CdI2-type manganese(II) iodide; PBE+U; heat of formation: -0.8 eV/atom; vs observed: formation enthalpy -59.3 kcal/mol, or -0.857 eV/atom (298 K)
LiCu3TiS4 in P-43m; MS2; heat of formation: -0.8 eV/atom
α-magnesium bismuthide in P-3m1; DFT (r2SCAN); lattice parameter a: 4.665 Å; c-axis length: 7.407 Å; vs observed: a = 4.666, c = 7.401 Å (D5_2 (La2O3 type))
YCu2 in Imma; DFT (LDA); volume: 16 Å³ per atom; vs observed: volume 18.07 Å³/atom (diffraction)
Mn5Si3O12 in Ia-3d; PBE0; volume: 10 Å³ per atom; vs observed: volume 10.40 Å³/atom (diffraction)
rock-salt MgS in Fm-3m; HSE06+D3; heat of formation: -1.7 eV/atom; vs observed: formation enthalpy -347 kJ/mol (298 K)
yttrium aluminum garnet (YAG); DFT (PBEsol) (remark: of the electrons alone, at long wavelengths); refractive index: 1.92; n_max − n_min: 0.000; vs observed: refractive index 1.833 (garnet, single crystal, at 589 nm, synthetic)
orthorhombic perovskite NaOsO3; B3LYP; second-order elastic constant C33: 275 GPa; second-order elastic constant C44: 76.1 GPa; second-order elastic constant C66: 79.2 GPa
LiGaSe2 in Pna21; hybrid DFT (HSE06); lattice parameter a: 6.887 Å; unit cell dimension b: 8.281 Å; c-axis length: 6.590 Å; vs observed: a = 6.832, b = 8.237, c = 6.535 Å (diffraction, on the paper's own axes)
Cs2CdSn3Se8 in P2_12_12_1; r2SCAN+D3; heat of formation: -0.8 eV/atom
CoSb2O6 in P42/mnm; vdW-DF3-opt2 (remark: in its own antiferromagnetic order); magnetic moment per atom: 0.0 μB/atom
413 MAX phase AlTi4N3; SCAN; G (polycrystalline average): 164 GPa; Young's modulus of a randomly oriented polycrystal: 392 GPa; orientation-averaged Poisson's ratio: 0.194; second-order elastic constant C11: 441 GPa; second-order elastic constant C12: 110 GPa; second-order elastic constant C13: 109 GPa; vs observed: shear modulus 127 GPa (polycrystal, under 1 vol% TiN), Young's modulus 310 GPa, Poisson's ratio 0.22 (polycrystal, 295 K, ultrasonic pulse-echo)
Fe2(SeO3)3 in P63/m; LAK; volume: 14 Å³ per atom; vs observed: volume 14.04 Å³/atom (293 K, diffraction)
cassiterite (tin dioxide), with r2SCAN cell and atomic positions; G₀W₀@r2SCAN; calculated E_gap: 3.4 eV; vs observed: band gap 3.7 eV (rutile, 0 K)
corundum-type titanium(III) oxide in R-3c; rev-vdW-DF2; Ti spin moment: 0.00 Bohr magnetons
cubic thallium cadmium sulfate; rVV10; second-order elastic constant C33: 66.4 GPa; second-order elastic constant C44: 19.1 GPa; second-order elastic constant C66: 19.1 GPa; vs observed: C44 19.5 GPa (I (cubic), single crystal, Brillouin scattering)